[rev-vdW-DF2] Hf2PtSe3Te3 (Cm), uniaxial ε_[100] = +1.6%, ε⊥ = 0: calculated bandgap = 0.27 eV
[PBEsol] Ti10Mn8FeMo (I4/mmm): GH = 63.16 GPa, Hill Young's modulus EH = 171.2 GPa, C11 = 277.1 GPa, C12 = 187.7 GPa, C13 = 128.9 GPa, C33 = 333.1 GPa
[PET-OMat-S (machine-learned potential)] Co2Al2Cu3 (I4mm): lowest zone-centre optic mode frequency (negative when imaginary) = 123.2 cm^-1
[r²SCAN] Na3Ga (P4/mmm): formation energy from the elements = 0.05 eV atom⁻¹
[r²SCAN] CoPd4Zn (P4/mmm) (remark: doubtful: the cell isn't fully relaxed): magnetization M = 0.48 Bohr magnetons per atom
[PBEsol] CdMnSSe (Pmm2) (remark: without LO-TO splitting): highest optical phonon frequency at Γ = 286 cm^-1
[HSE12s] Ta3Au (Cmmm), under an applied pressure of 8 GPa: calculated bandgap = 0.00 eV [expt.: Ta3Au (A15, Pm-3n) at ambient pressure: band gap = 0 eV (a metal, no gap)]
[r²SCAN] FeCo3B2 (Fmm2): density of states N(E) averaged over approximately EF ± 0.2 eV = 0.431 states/eV per atom, degree of spin polarisation around EF = -49.86 %, max. atomic spin moment ms = 2.694 μB
[PBEsol] VMn2Ge (P4/mmm), -2.4% biaxial strain in the (100) plane: magnetization M = 0.22 Bohr magnetons per atom
[HSE06] Hf3Pd2Sn3 (P-62m): calculated bandgap = 0.00 eV
[r²SCAN] SnGa4S7 (Pc), +1% biaxial strain in the (001) plane: calculated bandgap = 2.58 eV [expt.: unstrained SnGa4S7 (monoclinic, Pc): band gap = 3.1 eV]
[LDA] Lu2PN2 (I4/mmm): lowest zone-centre optic mode frequency (negative when imaginary) = 77.93 cm^-1
[PBEsol] ZrSi5N8 (F-43m), constrained to the GeSi5N8 lattice: average nearest-neighbor distance ⟨dNN⟩ = 1.816 angstrom, average Zr-site bond length (4 nearest neighbors) = 1.928 angstrom
[rev-vdW-DF2] silicon ditelluride (I4/mcm): volume = 36.4 Å³/atom
[HSE06] FeCo3Pt (P21/m), +1.5% biaxial strain in the (001) plane, other dimensions held: magnetization M = 1.93 Bohr magnetons per atom
[HSE06+D3] In3GaTeSe2S (Cm), Cm order with 0% unlike pairs: volumetric mass density = 5.070 g/cm³, average nearest-neighbor distance ⟨dNN⟩ = 2.545 angstrom, unit-cell edge length a = 13.81 angstrom, b-axis lattice constant = 7.994 angstrom, c = 9.792 angstrom, angle between the a and c axes of the conventional cell = 117.5 degrees
[TASK] Mn3WO6 (R-3) (remark: not the ground state): average electron effective mass = 1.20 m0
[PET-OMat-S (machine-learned potential)] CsCl-type VRu: volume = 13.6 Å³/atom [expt.: volume = 13.37 Å³/atom (diffraction)]
[SOGGA] Hf3Ta3In2 (I4mm): formation energy from the elements = -0.11 eV atom⁻¹
[r²SCAN] CdAsP (C2), under an applied pressure of 1.5 GPa: volume = 20.9 Å³/atom
[MACE-MPA-0 (machine-learned potential)] Sr4As2O (I4mm): bulk modulus B0 = 48 GPa
[HSE06] C12H4Br4Se2S4 (P-1), on the lattice of C12H4I4Se2S4: calculated direct band gap = 0.265 eV
[OFR2] MnNi6Cu (P4/mmm): magnetization M = 0.84 Bohr magnetons per atom
[PBEsol] Rb2PdHg2Cl8 (C2/m) (remark: doubtful): hole conductivity effective mass (directional harmonic mean) = 2.750 m0